Computed values

2H-WTe2 in P63/mmc / rev-vdW-DF2 / lattice constant a: 3.536 Å / lattice constant c: 14.10 Å
HfMoCN in P3m1, Sn substituting for Mo, 25% Sn / LDA / lattice constant a: 3.022 Å / lattice constant c: 5.684 Å / mean distance from the doped site to its 6 nearest neighbours: 2.333 Å / change in volume per atom: 4.439 %
Mg4InSb in R-3m / PBEsol / lattice constant a: 4.767 Å / lattice constant c: 23.59 Å / density: 3.583 g/cm³ / mean distance to the nearest neighbour: 2.850 Å / shortest distance between two atoms: 2.789 Å
InAl<sub>2</sub>P<sub>2</sub>As in P3m1, point defect Mg<sub>In</sub>, sublattice concentration 1/4 / PBEsol / lattice constant a: 3.983 Å / lattice constant c: 9.916 Å / mean distance from the doped site to its 4 nearest neighbours: 2.491 Å / change in volume per atom: -0.647 %
KHg2 in Imma / r2SCAN / lattice constant a: 5.197 Å / lattice constant b: 7.956 Å / lattice constant c: 9.152 Å / density: 7.728 g/cm³ / mean distance to the nearest neighbour: 3.227 Å / shortest distance between two atoms: 3.052 Å [experiment: a = 5.16, b = 8.1, c = 8.77 Å (diffraction, on the paper's own axes), density 7.95 g/cm³ (α, KHg2 type, orthorhombic)]
Cd3HgSTe3 in R3m / PBEsol / lattice constant a: 8.971 Å / lattice constant c: 10.90 Å / density: 6.245 g/cm³ / mean distance to the nearest neighbour: 2.655 Å / mean distance from Te to its 4 nearest neighbours: 2.800 Å
SbTe in P-3m1, point defect Bi<sub>Sb</sub> (site 3 of 3), Bi doping level: 4.17% / PBE+D3(BJ) / lattice constant a: 4.304 Å / lattice constant c: 23.36 Å / mean distance from the doped site to its 3 nearest neighbours: 2.999 Å / change in volume per atom: 0.484 %
Ti<sub>4</sub>GaC<sub>2</sub>Bi in P-6m2 / PBE / lattice constant a: 3.186 Å / lattice constant c: 13.61 Å